Simulation summary

1. Ti₂Sb (Pnma, no. 62): r2SCAN V/N 19 Å^3/atom
2. Li₂In₂Te₃S (C2, no. 5): r²SCAN+rVV10 V/N 30 Å^3/atom
3. Ca₃Ag₂Ga (P4/mmm, no. 123): r2SCAN V/N 25 Å^3/atom
4. Pa₂GeS₆ (Pnnm, no. 58): r²SCAN+rVV10 V/N 25 Å^3/atom
5. YScCF₂ (P3m1, no. 156): r2SCAN V/N 13 Å^3/atom
6. Rh₅InAl₄ (P4/mmm, no. 123): r2SCAN V/N 14 Å^3/atom
7. Na2LiInF6 (P21/c): r2SCAN V/N 12 Å^3/atom
8. Ba₃CaZn₃ (Cmcm, no. 63): r2SCAN V/N 37 Å^3/atom
9. K4TlI5 (I4/m): r²SCAN+rVV10 V/N 43 Å^3/atom
10. Hg₆As₂ICl₂ (P-1, no. 2): r²SCAN+rVV10 V/N 29 Å^3/atom
11. Rb₃Y₃US₈ (R-3m, no. 166): r²SCAN+rVV10 V/N 29 Å^3/atom
12. Ga₂O₃ (R-3, no. 148): r2SCAN V/N 10 Å^3/atom [experiment: Ga2O3 (C2/m): volume 10.44 Å³/atom (273 K, diffraction)]
13. RbK₄Pu₃O₁₂ (I4/m, no. 87): r²SCAN+U V/N 16 Å^3/atom
14. Y₄ZnSn₃ (Pmm2, no. 25): r2SCAN V/N 27 Å^3/atom
15. Cr(NH₃)F₃ (Aem2, no. 39): r²SCAN+U+rVV10 V/N 9 Å^3/atom
16. Fe₄CoRhSi₂ (P-4m2, no. 115): r2SCAN V/N 11 Å^3/atom